Calculated properties

D022 TaAl₃ by PET-MAD (a learned potential that was trained on r²SCAN), at its own relaxed structure and not DFT's → mean atomic volume 16 Å3/atom; vs experiment: volume = 15.75 Å³/atom (293 K, diffraction)
monoclinic TaCl₅ in C2/m, #12 by HSEsol → unit-cell edge length a 19.346 Å, lattice parameter b 18.275 Å, lattice parameter c 6.147 Å, angle β between lattice vectors a and c 90.64 deg
trirutile-type NiTa₂O₆ by BLYP → spin moment of nickel 1.55 μB; vs experiment: ordered moment = 1.6 μB (for Ni, 1.5 K, neutron powder diffraction)
Bi2I4O13 in P212121, on the r2SCAN structure by an optimally tuned hybrid with r²SCAN's spin-orbit coupling → calculated band-gap energy 4.6 eV
Tl2Hg3Se4 in C2/c, on the r2SCAN+rVV10 structure by B3LYP (remark: it relaxed far from the starting structure) → calculated minimum direct band gap 2.22 eV; vs experiment: optical gap = 1.57 eV (at an unstated temperature)
hcp Ru by vdW-DF2 → C33 507 GPa, C44 145 GPa, C66 153 GPa; vs experiment: C33 = 624.2 GPa (hcp), C44 = 189.2 GPa (hexagonal, single crystal, 293 K, ultrasonic), C66 = 187.5 GPa (hcp, 300 K)
CdCl2-type CoCl₂ by vdW-DF2 → unit-cell edge length a 3.667 Å, lattice parameter c 17.467 Å; vs experiment: a = 3.56, c = 17.44 Å (C19)
CsCl-type FeAl by r²SCAN+D3 → C33 270 GPa, C44 116 GPa, C66 154 GPa
zinc-blende BP in F4̄3m, #216 by DFT (LDA) → formation energy from the elements -0.5 eV atom⁻¹; vs experiment: formation enthalpy = -115 kJ/mol (give or take 0.024, from β-rhombohedral boron and white phosphorus, at 298 K, by fluorine combustion calorimetry)
orthorhombic BaMnF₄ in Cmc2₁, #36 by HSE06+D3 → C33 71.6 GPa, C44 20.5 GPa, C66 23.3 GPa
monoclinic P₂Se₅ in P2₁/c, #14, r2SCAN+rVV10 optimized structure by G₀W₀@r²SCAN, plus r²SCAN's shift by spin-orbit coupling → calculated band-gap energy 2.3 eV
tetragonal HgF in I4/mmm, #139 by r²SCAN-L → mean atomic volume 19 Å3/atom; vs experiment: volume = 18.25 Å³/atom (diffraction)
hexagonal W₅B₂₁ in P6₃/m, #176 by DFT-PBEsol → mean atomic volume 8 Å3/atom
perovskite NaOsO₃ by DFT-r2SCAN → cohesive energy E_coh 4.98 eV atom⁻¹
La2MgTiO6 in P21/c, on the r2SCAN structure by an optimally tuned hybrid with spin-orbit coupling → calculated minimum direct band gap 5.43 eV
tetragonal Na₂Ti₂As₂O in I4/mmm, #139 by DFT-PBEsol (remark: in its own antiferromagnetic order) → total magnetic moment per atom 0.0 μ_B/atom